Within r2SCAN + SOC, Cu9SbAs2S12 [I-42m] (remark: The undoped crystal's own electrons and holes change the coefficient by 10 μV/K or more up to 10²⁰ per cm³ at 300 K, up to 10²⁰ at 600 K and up to 10²¹ at 900 K, and the second set's often at heavier doping and lower temperature too. Those values hang on the overlap, and on giving electrons and holes the same relaxation time. r2SCAN can close a real gap. HSE06 gives these bands a gap of 0.62 eV) is found to have a undoped carriers of each sign (300 K) of 6.3e+19 per cm³, a undoped carriers of each sign (600 K) of 1.3e+20 per cm³ and a undoped carriers of each sign (900 K) of 2.4e+20 per cm³.
τ-boride Mo2Co21B6 was studied in r2SCAN meta-GGA, where its highest phonon frequency equals 591 cm-1, its mean phonon frequency equals 289 cm-1, its Debye temperature of the mean phonon frequency equals 555 K, its widest phonon gap equals 153 cm-1, its zero point energy equals 53.8 meV/atom and its isochoric specific heat at 298 K equals 0.405 J/(g K).
Within r2SCAN meta-GGA, tetragonal HfTiN2 [P4/mmm] is found to have a resistivity rise at 300 K of 0.39 % per K, a resistivity at 77 K of 3.1 μΩ cm, a resistivity of 8nm wire along best of three axes at 300 K of 25 μΩ cm, a current weighted mean free path at 300 K of 2.9 nm, a Drude lifetime at 300 K of 3.3 fs and an electronic thermal conductivity by Wiedemann Franz at 300 K of 31 W/(m K).
Within HSE06 + SOC, trigonal BaGa2H2 [P-3m1] is found to have a undoped carriers of each sign (300 K) of 6.7e+19 per cm³, a undoped carriers of each sign (600 K) of 8.1e+19 per cm³ and a undoped carriers of each sign (900 K) of 1e+20 per cm³.
Within r2SCAN meta-GGA, cubic Hf2C [Fd-3m] is found to have a states at Fermi level with spin-orbit coupling of 0.32 per eV per atom and a cohesive energy with spin-orbit coupling of 7.32 eV/atom.
γ-CoV2O6 [P-1] (at 600 K) was studied in r2SCAN+U, where its lattice thermal conductivity within one 100 nm grain (a) equals 2.4 W/(m K), its lattice thermal conductivity within one 100 nm grain (b) equals 2.4 W/(m K) and its lattice thermal conductivity within one 100 nm grain (c) equals 2.5 W/(m K).
Within r2SCAN meta-GGA, U2Co3Ge [P63/mmc] is found to have a rms displacement at 298 K (U, c) of 0.076 Å, a rms displacement at 298 K (U, perpendicular to c) of 0.066 Å, a rms displacement at 298 K (Co, c) of 0.075 Å, a rms displacement at 298 K (Co, perpendicular to c) of 0.074 Å, a rms displacement at 298 K (Ge, c) of 0.063 Å and a rms displacement at 298 K (Ge, perpendicular to c) of 0.068 Å.
orthorhombic BaMo2F8 [Immm] was studied in r2SCAN+U and HSE06, where its highest polar longitudinal frequency equals 622 cm-1.
Within HSE06 + SOC, free holes in triclinic K4GeO4 [P-1] (remark: The holes are so heavy that they may hop rather than move in bands, which the calculation assumes) is found to have a Seebeck coefficient at 600 K (doping 1e+18 per cm³) of 812 μV/K, a Seebeck coefficient at 600 K (doping 1e+19 per cm³) of 613 μV/K, a Seebeck coefficient at 600 K (doping 1e+20 per cm³) of 415 μV/K and a Seebeck coefficient at 600 K (doping 1e+21 per cm³) of 218 μV/K.
Within r2SCAN+rVV10, monoclinic TlSbO2 [C2/c] is found to have an isochoric specific heat at 298 K of 0.237 J/(g K).
orthorhombic HfTi3N4 [Cmmm] was studied in r2SCAN meta-GGA, where its volume equals 10.1 Å³/atom.
monoclinic ScV3O9 [C2/c] was studied in r2SCAN meta-GGA, where its electronic permittivity equals 3.72, its ionic permittivity equals 6.90, its refractive index equals 1.93, its birefringence equals 0.038, its reflectance below the gap equals 0.100 and its electronic polarisability equals 24.2 Å³ per formula unit.
Within r2SCAN meta-GGA, orthorhombic Ag2BiO3 [Pnn2] is found to have a volume of 15.2 Å³/atom. Experiment gives it a volume of 15.10 Å³/atom (diffraction).
cubic CrN was studied in r2SCAN meta-GGA, where its strongest Raman line efficiency equals 0 ×10⁻⁹ per cm per sr and its total Raman efficiency equals 0 ×10⁻⁹ per cm per sr.
triclinic KEuMo2O8 [P-1] was studied in r2SCAN meta-GGA, where its rms displacement along one axis at 298 K (K) equals 0.123 Å, its rms displacement along one axis at 298 K (Eu) equals 0.083 Å, its rms displacement along one axis at 298 K (Mo) equals 0.088 Å and its rms displacement along one axis at 298 K (O) equals 0.112 Å.
Within r2SCAN+U, V(CO3)2 [P21/c] (at 600 K) is found to have a median speed (heat carriers along the worst direction) of 1.7 km/s and a median lifetime (heat carriers along the worst direction) of 1.4 ps.
Within r2SCAN meta-GGA, trigonal Ba3ZrSn2O9 [P-3m1] (remark: without LO-TO splitting) is found to have a highest zone-center phonon frequency of 775 cm-1.
Within r2SCAN+rVV10, orthorhombic SnTe [Pnma] (at T = 300 K) is found to have a frequency below which heat is carried in 100 nm grains (50%) of 38 cm-1 and a frequency below which heat is carried in 100 nm grains (90%) of 115 cm-1.
Within r2SCAN+rVV10 and r2SCAN, monoclinic CdSnAsP [Cc] (remark: signs depend on the cell's orientation) is found to have a piezoelectric stress coefficient (e11) of -0.05 C/m², a piezoelectric stress coefficient (e12) of -0.02 C/m², a piezoelectric stress coefficient (e13) of -0.02 C/m², a piezoelectric stress coefficient (e15) of -0.09 C/m², a piezoelectric stress coefficient (e24) of 0.10 C/m² and a piezoelectric stress coefficient (e26) of 0.04 C/m².
Free holes in cubic Ag3PS4 [P-43n] was studied in HSE06 + SOC, where its Seebeck coefficient at 900 K (doping 1e+18 per cm³) equals 753 μV/K, its Seebeck coefficient at 900 K (doping 1e+19 per cm³) equals 554 μV/K, its Seebeck coefficient at 900 K (doping 1e+20 per cm³) equals 357 μV/K and its Seebeck coefficient at 900 K (doping 1e+21 per cm³) equals 165 μV/K.
Within r2SCAN+rVV10, monoclinic KEu2I5 [P21/c] is found to have a rms displacement at 298 K (I, a) of 0.144 Å, a rms displacement at 298 K (I, b) of 0.140 Å and a rms displacement at 298 K (I, c) of 0.151 Å.
Within r2SCAN+rVV10, monoclinic MgMnGa4Se8 [C2] is found to have a rms displacement at 298 K (Ga, a) of 0.112 Å, a rms displacement at 298 K (Ga, b) of 0.104 Å, a rms displacement at 298 K (Ga, c) of 0.109 Å, a rms displacement at 298 K (Se, a) of 0.110 Å, a rms displacement at 298 K (Se, b) of 0.110 Å and a rms displacement at 298 K (Se, c) of 0.107 Å.
Within HSE06 + SOC, conduction-band electrons in monoclinic Cs2H6TeO6Cl2 [P21/c] is found to have a highest power factor over relaxation time (300 K) of 3.4 ×10¹⁰ W/(m K² s), a highest power factor over relaxation time (600 K) of 8.1 ×10¹⁰ W/(m K² s) and a highest power factor over relaxation time (900 K) of 11 ×10¹⁰ W/(m K² s).
Free holes in tetragonal Hf2ON2 [I4/mmm] was studied in r2SCAN + SOC, where its Seebeck coefficient at 300 K (doping 1e+18 per cm³) equals 681 μV/K, its Seebeck coefficient at 300 K (doping 1e+19 per cm³) equals 482 μV/K, its Seebeck coefficient at 300 K (doping 1e+20 per cm³) equals 284 μV/K and its Seebeck coefficient at 300 K (doping 1e+21 per cm³) equals 95 μV/K.